With PBE, we obtain for CoNi3Si2 [P-3m1] an average DOS within approximately ±0.2 eV of the Fermi level of 0.562 states/eV per atom.

Calculations on HfTiSi2 [Pmn21, No. 31] (uniaxially strained by +2% along [100]) with r2SCAN yield an average DOS within approximately ±0.2 eV of the Fermi level of 0.237 states/eV per atom.

With LDA, we obtain for SnTiMoTe6 [Cm] (-0.5% biaxial strain in the (001) plane) an average DOS within approximately ±0.2 eV of the Fermi level of 0.507 states/eV per atom.

Calculations on Sc2InN3 [Immm, No. 71] (shear strain of +6.75% between the [100] and [010] directions) with PET-OMAD-S (machine-learned potential) yield a frequency of the lowest Γ-point optical mode (negative values denote imaginary frequencies) of 140.9 cm-1.

With HSE06@PBE, we obtain for a free-standing 2D crystal of WSSe a calculated E_g^dir of 2.264 eV.

With MACE-MPA-0 (machine-learned potential), we obtain for FeCoPt2B4 [Pm, No. 6] (-1.6% (100) biaxial strain) (remark: doubtful: it relaxed to a cell whose proportions differ from the given one's by over 8%) a strain energy per atom of 3.886 meV per atom and an avg. in-plane stress (+ = tension) of -4.166 GPa.

Calculations on InBNSb [Cm] (at 0.5 GPa) with LDA yield an average DOS within approximately ±0.2 eV of the Fermi level of 0.312 states/eV per atom and an average Fermi velocity of 7.084 10⁵ m/s.

Calculations on La3Ge7 [Cmmm, No. 65] with PBEsol yield an E_form of -0.59 eV per atom.

With PBE, we obtain for Mg2AsI [P3m1, No. 156] (-2.25% (10-10) biaxial strain) a V/N of 26.4 Å3/atom.

With r2SCAN, we obtain for Cu2Cr3O7 [P21/m, No. 11] a max. atomic spin moment m_s of 2.760 Bohr magnetons.

Calculations on ZnSiN2 [R3m, No. 160] with LDA yield an average electron effective mass of 0.25 m_0.

With PBEsol, we obtain for TaVN2 [P-6] (+1.8% shear strain between [1-100] and [11-20]) a mean nearest-neighbour distance of 1.970 angstrom, a smallest first-neighbour distance of vanadium of 1.896 angstrom and a maximum distance from V to its first-shell neighbors of 2.092 angstrom.

Calculations on Ru5Co [P-3m1, No. 164] (+3% (0001) biaxial strain) with WC yield a net spin moment of 0.19 Bohr magnetons per atom.

Calculations on B2 ZrRu with PBEsol yield a c44 of 68.01 GPa, a ν_VRH of 0.314, a polycrystalline longitudinal elastic wave velocity v_l of 5.739 km s⁻¹, a transverse acoustic velocity v_T in polycrystalline form of 2.988 km s⁻¹ and a Debye temperature from elastic wave velocities of 388.2 K.

Experimentally, MgTe (F-43m) has a band gap of 3.5 eV (quoted in the Experimental column of Table 1). Calculations on MgTe [P63/mmc, No. 194] with revPBE yield a calculated E_g^dir of 0.760 eV.

With revTPSS, we obtain for Sr2IrNiO6 [I4/m, No. 87] a net spin moment of 0.50 Bohr magnetons per atom.

Calculations on Nb3Mo3PtAl [Pmm2, No. 25] (uniaxially strained by -2% along [100]) with PBEsol yield a unit-cell parameter a of 4.929 angstrom, a b lattice parameter of 5.071 angstrom, a c-axis length of 5.042 angstrom, a mass per unit volume of 10.39 g/cm3, a mean nearest-neighbour distance of 2.563 angstrom and a smallest first-neighbour distance of molybdenum of 2.447 angstrom.

With PET-OMat-S (machine-learned potential), we obtain for MoAg [Cmmm] (remark: doubtful: it relaxed to a cell whose proportions differ from the given one's by over 8%) a bulk modulus B_0 of 163 GPa.

Calculations on Cs2LiGaH4F2 [C2/m, No. 12] (uniaxially strained by +2% along [001]) with WC yield a calculated E_g^dir of 2.408 eV.

With LAK, we obtain for VRu2TaO8 [Cmm2, No. 35] (fixed VNb2TaO8 cell) a calculated band gap E_g of 0.00 eV.

With PBEsol, we obtain for Ca3P2 [P-3m1] (+2% uniaxial strain along [11-20], other dimensions held) an ε(0) of 17.5.

Calculations on Ga2InN3 [R3, No. 146] (uniaxially strained by -0.8% along [0001]) with PET-OMat-S (machine-learned potential) yield a V/N of 13.1 Å3/atom.

With MEAM (force field), we obtain for Co6Cu [R-3m] (+2% biaxial strain in the (0001) plane, other dimensions held) a strain energy per atom of 12.01 meV per atom and an avg. in-plane stress (+ = tension) of 8.137 GPa.

With r2SCAN+rVV10, we obtain for YSc2AlN4 [P2/m, No. 10] a Debye temperature from elastic wave velocities of 795.3 K.

With PET-OMat-S+D3(BJ) (machine-learned potential), we obtain for Sc7InN8 [P2/m, No. 10] (+3% (001) biaxial strain) a V/N of 11.9 Å3/atom.

With PBEsol, we obtain for Ti2Si3C5 [R3m, No. 160] (-1.2% (0001) biaxial strain) a V/N of 11.1 Å3/atom.

Calculations on MoSiAs [P4/nmm, No. 129] with AM05 yield a V/N of 15.2 Å3/atom.

With r2SCAN+D3(BJ), we obtain for TiSO5 [Pnma, No. 62] (shear strain of +1.5% between the [100] and [001] directions) a calculated band gap E_g of 2.51 eV.

Experiment gives LaSb (Fm-3m) a bulk modulus of 71.5 GPa (powder, high-pressure X-ray diffraction). Calculations on rock salt LaSb [Fm-3m, No. 225] with PBE yield a bulk modulus B_0 of 52 GPa.

With PBE, we obtain for a free-standing 2D crystal of BiInSe3 (both in-plane lattice constants changed by +1.6%) a strain energy per atom of 3.927 meV per atom and an average in-plane stress (tensile positive) of 1.307 N/m.

In the lab, Mo2S3Se (alloy, P63/mmc) shows an optical gap of 1.79 eV (1 layer, photoluminescence). Calculations on Mo2S3Se [Cm] with HSE06@PBE yield a calculated band gap E_g of 1.17 eV.

With PBE+U, we obtain for Rb4V2O5 [P21/c] a V/N of 20.1 Å3/atom.